- Au$_{3}$Br$_{8}$K$_{3}$ (C2/c, No. 15): r²SCAN+rVV10 cell volume per atom 30.2 A^3/atom
- Cu$_{5}$Hg$_{4}$Si (Cmmm, No. 65): r2SCAN cell volume per atom 17.3 A^3/atom
- BaCs$_{7}$Pd$_{12}$S$_{16}$ (Cm, No. 8): r2SCAN cell volume per atom 26.4 A^3/atom
- RhTe$_{6}$Zr$_{2}$ (P$\bar{3}$m1, No. 164): r2SCAN cell volume per atom 29.7 A^3/atom
- Ca$_{15}$O$_{32}$Tc (I4/mmm, No. 139): r2SCAN cell volume per atom 12.0 A^3/atom
- GeHfO$_{4}$ (I4$_{1}$/a, No. 88): r2SCAN cell volume per atom 10.3 A^3/atom [measured: volume = 10.34 Å³/atom (diffraction)]
- LiHfPtGa (F-43m): r²SCAN+rVV10 cell volume per atom 15.3 A^3/atom
- BMo$_{3}$Si$_{5}$ (Cmcm, No. 63): r2SCAN cell volume per atom 12.5 A^3/atom
- Al$_{9}$Ba$_{3}$CsMg$_{7}$N$_{16}$ (P1, No. 1): r2SCAN cell volume per atom 12.9 A^3/atom
- ZnBe2O3 (Fdd2): HSE06 cell volume per atom 8.3 A^3/atom
- 1T-TaSe2 (P-3m1): r²SCAN+rVV10 cell volume per atom 22.1 A^3/atom [measured: TaSe2 (P63/mmc): volume = 21.58 Å³/atom (diffraction)]
- Ca$_{8}$Sn (I4/mmm, No. 139): r2SCAN cell volume per atom 37.4 A^3/atom
- V3O (P21/m): r2SCAN cell volume per atom 11.3 A^3/atom
- La$_{4}$NaPd$_{15}$ (R3m, No. 160): r2SCAN cell volume per atom 18.9 A^3/atom
- BiGe3Te4 (Pm): optB86b-vdW cell volume per atom 28.8 A^3/atom
- Hf11Ti35AlSi (Pm): r2SCAN cell volume per atom 18.3 A^3/atom
- C$_{2}$NaO$_{2}$Zr$_{3}$ (R$\bar{3}$m, No. 166): r2SCAN cell volume per atom 12.7 A^3/atom
- Br$_{6}$CoZr$_{7}$ (R$\bar{3}$, No. 148): r2SCAN cell volume per atom 25.4 A^3/atom
- PtS$_{2}$ (R$\bar{3}$m, No. 166): HSE06+D3 cell volume per atom 18.7 A^3/atom [measured: PtS2 (P-3m1): volume = 18.26 Å³/atom (diffraction)]
- BaB3N4H (Pnma): r2SCAN cell volume per atom 13.1 A^3/atom
- Ca$_{6}$Mo$_{5}$O$_{24}$V (P$\bar{1}$, No. 2): r²SCAN+U cell volume per atom 12.9 A^3/atom
- InTe$_{3}$ (P4/nmm, No. 129): r²SCAN+rVV10 cell volume per atom 31.2 A^3/atom
- Li$_{2}$O$_{3}$Sn (Fddd, No. 70): r2SCAN cell volume per atom 9.9 A^3/atom
- B2 TiCo (Pm-3m): r2SCAN cell volume per atom 13.3 A^3/atom